Simulation summary

At the MACE-MPA-0 (machine-learned potential) level, Ru (Fm-3m) (at 4 GPa) shows a volume of 13.9 Å³ per atom. In experiments on Ru (P63/mmc) at ambient pressure, the volume is 13.55 Å³/atom (diffraction).
At the r2SCAN+D3(BJ)-ATM level, Cd4Se3Te (P3m1) shows a volume of 30.0 Å³ per atom.
According to PBEsol, LaLiH2F2 (R3m) (at 8 GPa) has a volume of 10.6 Å³ per atom.
At the MACE-MPA-0 (machine-learned potential) level, SnSi2O6 (C222) shows a volume of 16.5 Å³ per atom.
According to PBE, NbHfPb$_{2}$O$_{6}$ (P4/mmm) has a volume of 13.9 Å³ per atom.
At the SevenNet-0 (machine-learned potential) level, Al$_{3}$CoIr$_{2}$ (C2/m) (uniaxial strain ε = -2.4% along [010]) shows a volume of 13.1 Å³ per atom.
According to MACE-MPA-0 (machine-learned potential), WTiO$_{5}$ (Amm2) has a volume of 13.6 Å³ per atom.
According to rev-vdW-DF2, WMo2NbTe8 (Pm) has a volume of 26.4 Å³ per atom.
According to PBE, AlGa$_{2}$As$_{3}$ (Imm2) (+0.75% (001) biaxial strain) has a volume of 24.1 Å³ per atom.
At the PBE+D3(BJ) level, Nb4SSe7 (P3m1) shows a volume of 20.3 Å³ per atom.
According to PET-OMAD-S (machine-learned potential), RuTiTe (F$\bar{4}$3m) (+1.5% (111) biaxial strain) has a volume of 18.9 Å³ per atom.
At the LDA level, Al$_{6}$NbTi (C2/m) (-2% (100) biaxial strain) shows a volume of 14.8 Å³ per atom.
According to PET-OMat-S (machine-learned potential), Sr2WO4 (I4/mmm) has a volume of 15.2 Å³ per atom.
According to PBE+D3, Si$_{2}$GeC (Cm) (under 4 GPa pressure) has a volume of 14.7 Å³ per atom.
According to r2SCAN, Ru$_{6}$ThLaB$_{4}$ (P6/mmm) (-3% (10$\bar{1}$0) biaxial strain) has a volume of 13.1 Å³ per atom.
At the PBEsol+D3(BJ) level, SnGe (Pmma) (at 6 GPa) shows a volume of 25.4 Å³ per atom.
At the PBEsol level, WNbO$_{4}$ (Cmmm) (uniaxial strain ε = -0.75% along [100]) shows a volume of 11.3 Å³ per atom.
At the PBEsol level, Ti$_{2}$HfSr$_{3}$O$_{9}$ (Cmmm) (-1% (001) biaxial strain) shows a volume of 12.3 Å³ per atom.
At the bond-order (force field) level, Cd$_{2}$SeTe (Cm) shows a volume of 30.6 Å³ per atom.
At the PBE level, Ni$_{6}$FeMn (P4/mmm) (uniaxial strain ε = -0.8% along [001]) shows a volume of 11.2 Å³ per atom.
At the PBE level, BiSbSe$_{3}$ (Pmc2$_{1}$) shows a volume of 30.2 Å³ per atom.
At the SevenNet-0 (machine-learned potential) level, NiCuSrAs$_{2}$ (I$\bar{4}$m2) (uniaxial strain ε = -3% along [100]) shows a volume of 18.9 Å³ per atom.
At the PBEsol level, TaRuBa$_{2}$O$_{6}$ (P4/mmm) (+2% (001) biaxial strain) shows a volume of 13.6 Å³ per atom.
At the PET-OMat-S (machine-learned potential) level, CsCl-type RhY shows a volume of 20.2 Å³ per atom. Experiment gives it a volume of 19.77 Å³/atom (diffraction).
At the SevenNet-0 (machine-learned potential) level, Sn2CO6 (C222) shows a volume of 17.1 Å³ per atom.
According to rigid-ion Morse (force field), rutile GeO$_{2}$ (under 8 GPa pressure) has a volume of 9.2 Å³ per atom. As measured, GeO2 (P42/mnm) at ambient pressure has a volume of 9.21 Å³/atom (diffraction).
According to PBEsol, YNa$_{3}$Br$_{6}$ (Fm$\bar{3}$m) (under 2 GPa pressure) has a volume of 31.0 Å³ per atom.
According to PBE+U, Rb2KFe3O6 (P-1) has a volume of 17.8 Å³ per atom.
According to CHGNet 0.3.0 (machine-learned potential), CeTe (Fm$\bar{3}$m) (-1.5% (001) biaxial strain) has a volume of 31.4 Å³ per atom. In experiments on unstrained CeTe (Fm-3m), the volume is 31.95 Å³/atom (diffraction).
At the r2SCAN level, LaNi2Sn2 (I4/mmm) (at 8 GPa) shows a volume of 19.4 Å³ per atom.
At the PET-MAD-S 1.6 (machine-learned potential) level, B1 KF (under 2.5 GPa pressure) shows a volume of 17.7 Å³ per atom. When KF (Fm-3m) at ambient pressure is measured, the volume is 19.11 Å³/atom (diffraction).
According to PBEsol, Cu (Fm-3m) has a volume of 11.4 Å³ per atom. As measured, Cu (Fm-3m) has a volume of 11.81 Å³/atom (diffraction).